Computed values

tetragonal SrAl4 (I4/mmm)
functional: WC
remark: doubtful
density of electronic states g(E) within roughly 0.2 eV on either side of the Fermi level: 0.241 states/eV per atom

α-MoB2 (P6/mmm)
functional: rev-vdW-DF2
density of electronic states g(E) within roughly 0.2 eV on either side of the Fermi level: 0.502 states/eV per atom
⟨vF⟩: 6.435 10⁵ m/s

hexagonal LaAuGe (P63mc)
functional: GGA-PBEsol
remark: doubtful
density of electronic states g(E) within roughly 0.2 eV on either side of the Fermi level: 0.181 states/eV per atom

NbMo5Pt2 (P-4m2)
functional: r²SCAN
density of electronic states g(E) within roughly 0.2 eV on either side of the Fermi level: 1.051 states/eV per atom

hexagonal ReB2 (P63/mmc), at 8 GPa
functional: GGA-PBEsol
density of electronic states g(E) within roughly 0.2 eV on either side of the Fermi level: 0.207 states/eV per atom
direction-averaged ωp: 6.259 eV
ab-plane unscreened plasma frequency: 4.650 eV
ωp ∥ c: 8.618 eV
ρ0λ averaged over transport directions: 10.56 10⁻¹⁶ Ω m²
in-plane ρλ product: 16.89 10⁻¹⁶ Ω m²

tetragonal ScCuAs2 (P4/nmm)
functional: GGA-PBEsol
density of electronic states g(E) within roughly 0.2 eV on either side of the Fermi level: 0.286 states/eV per atom
Hill-averaged shear modulus GH: 56.13 GPa
E_VRH: 143.1 GPa
elastic stiffness coefficient c11: 188.2 GPa
elastic stiffness coefficient c12: 70.62 GPa
elastic stiffness coefficient c13: 75.77 GPa

LaPb3 (Pm-3m)
functional: GGA-PBE
density of electronic states g(E) within roughly 0.2 eV on either side of the Fermi level: 0.686 states/eV per atom

rock-salt ZrN (Fm-3m), +3.6% biaxial strain in the (001) plane, other dimensions held
functional: GGA-PBE
density of electronic states g(E) within roughly 0.2 eV on either side of the Fermi level: 0.364 states/eV per atom
⟨vF⟩: 9.376 10⁵ m/s
direction-averaged ωp: 8.209 eV
ab-plane unscreened plasma frequency: 8.081 eV
ωp ∥ c: 8.459 eV
ρ0λ averaged over transport directions: 7.117 10⁻¹⁶ Ω m²
experiment: ZrN (Fm-3m): plasma energy 7.66 eV (film, 295 K, Drude-Lorentz fit to published optical spectra), plasma energy 7.35 eV (film, 295 K, Drude-Lorentz fit to published optical spectra), plasma energy 8.07 eV (film, 295 K, Drude-Lorentz fit to published optical spectra)

WC-type ZrTe
functional: WC
remark: doubtful
density of electronic states g(E) within roughly 0.2 eV on either side of the Fermi level: 0.170 states/eV per atom

cubic TiWMoNi (F-43m)
functional: GGA-PBE
density of electronic states g(E) within roughly 0.2 eV on either side of the Fermi level: 1.283 states/eV per atom
⟨vF⟩: 2.583 10⁵ m/s

trigonal Zr2CN (P-3m1)
functional: r²SCAN
density of electronic states g(E) within roughly 0.2 eV on either side of the Fermi level: 0.300 states/eV per atom
⟨vF⟩: 5.357 10⁵ m/s
direction-averaged ωp: 4.378 eV
ab-plane unscreened plasma frequency: 3.653 eV
ωp ∥ c: 5.551 eV
ρ0λ averaged over transport directions: 14.59 10⁻¹⁶ Ω m²

hexagonal CdPd (P-6m2)
functional: GGA-PBE
density of electronic states g(E) within roughly 0.2 eV on either side of the Fermi level: 0.416 states/eV per atom
⟨vF⟩: 7.760 10⁵ m/s
direction-averaged ωp: 6.447 eV
ab-plane unscreened plasma frequency: 6.158 eV
ωp ∥ c: 6.990 eV
ρ0λ averaged over transport directions: 10.39 10⁻¹⁶ Ω m²

Cu2MoRu (P4/mmm)
functional: GGA-PBE
density of electronic states g(E) within roughly 0.2 eV on either side of the Fermi level: 0.775 states/eV per atom
⟨vF⟩: 3.423 10⁵ m/s

TaTiC2 (P-4m2)
functional: GGA-PBE
density of electronic states g(E) within roughly 0.2 eV on either side of the Fermi level: 0.363 states/eV per atom
⟨vF⟩: 5.364 10⁵ m/s

B2 CoGa (Pm-3m), on the lattice of CoAl
functional: RPBE
density of electronic states g(E) within roughly 0.2 eV on either side of the Fermi level: 0.593 states/eV per atom
⟨vF⟩: 2.712 10⁵ m/s
spin polarisation in the vicinity of the Fermi level: 33.78 %
maximum local spin moment: 0.144 μB
direction-averaged ωp: 4.137 eV
ρ0λ averaged over transport directions: 12.37 10⁻¹⁶ Ω m²

NaTl-type LiCd (Fd-3m)
functional: r²SCAN
density of electronic states g(E) within roughly 0.2 eV on either side of the Fermi level: 0.314 states/eV per atom
⟨vF⟩: 10.87 10⁵ m/s
direction-averaged ωp: 7.462 eV
ρ0λ averaged over transport directions: 10.15 10⁻¹⁶ Ω m²

cubic TiWMoAl (F-43m)
functional: GGA-PBE
density of electronic states g(E) within roughly 0.2 eV on either side of the Fermi level: 1.024 states/eV per atom
⟨vF⟩: 2.522 10⁵ m/s

hexagonal NbVC2 (P-6m2)
functional: GGA-PBE
density of electronic states g(E) within roughly 0.2 eV on either side of the Fermi level: 0.580 states/eV per atom
⟨vF⟩: 4.406 10⁵ m/s

C15 YIr2 (Fd-3m)
functional: GGA-PBEsol
density of electronic states g(E) within roughly 0.2 eV on either side of the Fermi level: 0.606 states/eV per atom
direction-averaged ωp: 2.474 eV
ρ0λ averaged over transport directions: 24.93 10⁻¹⁶ Ω m²

hexagonal LaIn2 (P63/mmc)
functional: r²SCAN
remark: doubtful
density of electronic states g(E) within roughly 0.2 eV on either side of the Fermi level: 0.551 states/eV per atom

cubic ScCu (Pm-3m), on the lattice of ScAu
functional: SCAN
density of electronic states g(E) within roughly 0.2 eV on either side of the Fermi level: 0.703 states/eV per atom
⟨vF⟩: 5.095 10⁵ m/s
E_VRH: 95.36 GPa
elastic stiffness coefficient c11: 105.5 GPa
elastic stiffness coefficient c12: 35.60 GPa
elastic stiffness coefficient c44: 41.54 GPa

ZrRuN (P4/nmm), on the lattice of ZrWN
functional: GGA-PBEsol
density of electronic states g(E) within roughly 0.2 eV on either side of the Fermi level: 0.884 states/eV per atom
spin polarisation in the vicinity of the Fermi level: 12.10 %
maximum local spin moment: 0.320 μB
direction-averaged ωp: 4.846 eV
ab-plane unscreened plasma frequency: 5.787 eV
ωp ∥ c: 1.869 eV

orthorhombic PdB (Pnma)
functional: LDA
density of electronic states g(E) within roughly 0.2 eV on either side of the Fermi level: 0.406 states/eV per atom

orthorhombic MoAg (Pmma)
functional: revTPSS
density of electronic states g(E) within roughly 0.2 eV on either side of the Fermi level: 0.809 states/eV per atom
⟨vF⟩: 3.893 10⁵ m/s